Simulation summary

CsPbIClBr (Pmmm, orthorhombic)
functional: DFT (LDA)
heat of formation: -1.47 eV per atom

YCo5 (P6/mmm), -1% biaxial strain in the (0001) plane
functional: SevenNet-l3i5 (machine-learned potential)
V/N: 13.7 Å^3/atom
measured: unstrained YCo5 (P6/mmm): volume 13.88 Å³/atom (diffraction)

HfMoCN (R3m, rhombohedral)
functional: MACE-MPA-0 (machine-learned potential)
Hill shear modulus: 114.2 GPa
Hill-averaged Young's modulus: 296.1 GPa
elastic tensor component C11: 407.7 GPa
elastic tensor component C12: 193.0 GPa
elastic tensor component C13: 163.9 GPa
elastic tensor component C33: 339.0 GPa

CuSbF₄ (R3̄m, rhombohedral)
functional: DFT (LDA)
remark: doubtful
hole conductivity effective mass (directional harmonic mean): 5.104 m_e